| crystal | space group | case | theory | atomic volume [Å3/atom] | observed |
|---|---|---|---|---|---|
| NiPd$_2$Cu$_3$P$_6$ | R$\bar{3}$ | - | hybrid DFT (HSE06) | 15 | - |
| Ba$_2$ZrTiS$_6$ | Fm$\bar{3}$m | - | DFT (PBEsol) | 23 | - |
| BaLa | P$\bar{6}$m2 | - | BLYP | 48 | - |
| Tl$_3$NbO$_4$ | Imm2 | under 2 GPa | DFT (PBEsol) | 19 | - |
| Al$_3$As$_2$Sb | P31m | - | DFT (PBEsol) | 25 | - |
| Zr$_4$Ti$_2$O$_3$ | C2/m | - | hybrid DFT (HSE06) | 15 | - |
| lead metaniobate | C2/m | -1.5% (001) biaxial strain | MACE-MPA-0 (machine-learned potential) | 15 | unstrained PbNb2O6 (R3m): volume = 13.62 Å³/atom (diffraction) |
| ScPt2Zn | I4/mmm | - | DFT (r2SCAN) | 16 | - |